* perovskite YTiO₃ (Pnma): r²SCAN+U volume 11.6 Å^3/atom; vs experimental value: volume = 11.55 Å³/atom (293 K, diffraction)
* GeSb4Se7 (P-3m1): optB86b-vdW formation enthalpy -0.26 eV per atom
* Zn2InAsTe2 (P3m1): G0W0@r²SCAN (with r²SCAN's spin-orbit coupling added) computed minimum direct band gap (G0W0+SOC) 1.19 eV, lowest direct bandgap relative to the fundamental bandgap (one-shot GW with spin-orbit interaction) 0.00 eV
* Tl₆W₂TeO₁₈ (P3): r²SCAN+rVV10 formation enthalpy -1.33 eV per atom
* KSiAsTe (Pca2₁): the study of doping limits (r²SCAN, against HSE06's band edges) CBM energy minus n-type Fermi-level pinning energy 0.29 eV
* triphylite (LiFePO₄): HSE06 site magnetic moment (max.) 3.46 μB, magnetisation μ_0M 0.00 T, min(E_non-FM) − E_FM -13 meV per magnetic atom; vs experimental value: ordered moment = 3.8 μB (olivine, for Fe, neutron diffraction), saturation moment per atom = 0.6286 μB (orthorhombic olivine, single crystal, in a saturating field, 5 K, pulsed-field magnetization)
* Y₃Ni₃Ir (R3̄), (112̄0) facet, spin polarization neglected: r2SCAN electron work function 3.26 eV
* Hf₆RhGa₂ (P6̄2m): r2SCAN rigidity modulus 65 GPa, E 167 GPa